DFT results

Crystal & Symmetry & System & Theory & Remark & Result & lab value \\
\hline
rhombohedral Nb$_{2}$Mn$_{3}$Sn & #166 & on the lattice of Nb2Mn3Ge & r2SCAN meta-GGA & - & electronic density of states near the Fermi level (within about 0.2 eV) 0.823 states/eV per atom; degree of spin polarisation around E$_{F}$ -6.20 %; maximum local spin moment 2.067 μ_B & - \\
orthorhombic HfTiMo$_{6}$ & #65 & - & HSE06 hybrid DFT & - & atomic volume 15.9 Å^3/atom & - \\
cubic V$_{2}$WMo & #225 & at 1.5 GPa & DFT (PBEsol) & - & electronic density of states near the Fermi level (within about 0.2 eV) 0.707 states/eV per atom; mean carrier speed at the Fermi energy 6.351 10⁵ m/s & - \\
tetragonal MgZn$_{3}$S$_{4}$ & #115 & on the lattice of CdZn3S4 & WC & - & calculated smallest valence-to-conduction band gap at the same k-point 2.165 eV & Zn0.75Mg0.25S (alloy, P63mc): band gap = 3.95 eV (film, 300 K, optical transmission) \\
tetragonal LaYCu$_{2}$ & #123 & - & r²SCAN+SOC & - & formation energy -0.17 eV atom⁻¹ & - \\
Ti2TaMo3 & Cmmm & - & OFR2 & - & formation energy -0.07 eV atom⁻¹ & - \\
monoclinic PbCd$_{5}$Se$_{6}$ & #12 & - & r2SCAN meta-GGA & - & lowest zone-centre optic mode frequency (negative when imaginary) 55.18 1/cm & - \\
AlInTeS5 & P1 & - & TM & - & formation energy -0.50 eV atom⁻¹ & - \\
gamma′-GaSe & - & at 2 GPa & rev-vdW-DF2 & - & atomic volume 23.6 Å^3/atom & GaSe (P63/mmc) at ambient pressure: volume = 24.13 Å³/atom (diffraction) \\
Sr2Mn2OTe2F2 & I4/mmm & -1.5% uniaxial strain along [110], other dimensions held & r²SCAN+rVV10 & - & maximum local spin moment 4.103 μ_B; ΔE vs. the undeformed cell 1.871 meV atom⁻¹; uniaxial normal stress (compression negative) -2.059 GPa & - \\
tetragonal In$_{4}$P$_{2}$AsSb & #121 & - & DFT-LDA & - & atomic volume 27.8 Å^3/atom & - \\
Ga4NP2As & P-4m2 & - & r2SCAN meta-GGA & doubtful & c-axis lattice thermal conductivity at 300 K 16.05 W/m-K & - \\
NiAs-type IrSn & #194 & at 3 GPa & PET-OMat-S (machine-learned potential) & without LO-TO splitting & maximum zone-center phonon frequency (no LO-TO splitting) 177 1/cm & - \\
cubic ZrTe & #225 & - & r2SCAN meta-GGA & - & atomic volume 25.3 Å^3/atom & ZrTe (P-6m2): volume = 23.63 Å³/atom (diffraction) \\
trigonal W$_{3}$MoN$_{4}$ & #156 & - & DFT (PBEsol) & - & electronic density of states near the Fermi level (within about 0.2 eV) 0.626 states/eV per atom & - \\
triclinic Cs$_{3}$KAg$_{4}$O$_{4}$ & #1 & - & HSE12s & - & calculated smallest valence-to-conduction band gap at the same k-point 2.675 eV & - \\
MnP-type NiSi & Pnma & - & GFN1-xTB (tight binding) & doubtful: it relaxed to a cell whose proportions differ from the given one's by over 8% & lowest zone-centre optic mode frequency (negative when imaginary) 74.46 1/cm & - \\
beta-Sn & #141 & -1% uniaxial strain along [001] & DFT (PBEsol) & - & calculated band-gap energy 0.00 eV & unstrained Sn (I41/amd): band gap = 0 eV (a metal, no gap) \\
rhombohedral HgGaSe$_{2}$ & #166 & - & r2SCAN meta-GGA & - & mass per unit volume 8.122 g cm⁻³; mean NN distance 2.736 Å; a-axis length 3.867 Å; average distance from the Hg site to its 6 nearest neighbors 2.949 Å & - \\
LuSbO4 & P2/c & - & DFT (PBEsol) & - & static relative permittivity 16.2 & - \\
tetragonal La$_{2}$Cr$_{4}$SiGe$_{3}$C$_{2}$ & #107 & - & DFT (PBEsol) & - & atomic volume 14.6 Å^3/atom & - \\
monoclinic Ga$_{3}$Al$_{2}$Bi$_{3}$Sb$_{2}$ & #5 & +0.8% biaxial strain in the (001) plane & DFT (PBEsol) & - & lowest zone-centre optic mode frequency (negative when imaginary) 49.39 1/cm & - \\
cubic Ca$_{2}$AlNbO$_{6}$ & #225 & - & AM05 & - & K$_{0}$ 182 GPa & - \\
orthorhombic CoAg$_{7}$ & #69 & - & r2SCAN meta-GGA & - & calculated band-gap energy 0.00 eV & - \\